Calculated properties

Formula; Space group; Theory; E_f [eV per atom]; experiment
SbO5As; P41212, tetragonal; r2SCAN meta-GGA; -1.4; -
GaZn3Co; R-3m, rhombohedral; r2SCAN meta-GGA; -0.1; -
Ta11AuY4O36; P-1, triclinic; r2SCANh; -3.1; -
Hf15ReC16; Im-3m; r2SCAN meta-GGA; -1.0; -
Sc7Ac8YO24; P-1, triclinic; r2SCAN meta-GGA; -3.8; -
zinc-blende CdS; F-43m; r2SCAN meta-GGA; -0.8; formation enthalpy -148 kJ/mol (give or take 0.022, at 298 K, by oxide melt solution calorimetry)
CdSiN2; Pna21, orthorhombic; HSE06 hybrid DFT; -0.6; -
Ni25Ta4; I-43m, cubic; r2SCAN meta-GGA; -0.1; -
CaGe3; Cmcm, orthorhombic; r2SCAN meta-GGA; -0.2; -
InTa13S2; P4/mmm, tetragonal; r2SCAN meta-GGA; -0.2; -
ScNi14Si; P4/mmm; r2SCAN meta-GGA; -0.1; -
TcMoNbS6; P63/m, hexagonal; r2SCAN+rVV10; -1.0; -